- triclinic InGaTeS₅ (P1): GGA-PBEsol lowest optical phonon at the zone centre (negative if imaginary) 51.03 cm⁻¹
- Cs2SbF5 (Cmcm): DFT-LDA volume 19.6 Å³/atom
- rhombohedral AgCl₃ (silver chloride) (R-3m): HSE formation energy -0.24 eV/atom
- orthorhombic Sr₂CuO₃ (strontium copper oxide) (Immm), under biaxial strain of +2% in the (010) plane, other dimensions fixed: HSE calculated band gap 0.00 eV [measured: unstrained Sr2CuO3 (single-chain cuprate, Immm): band gap = 1.5 eV]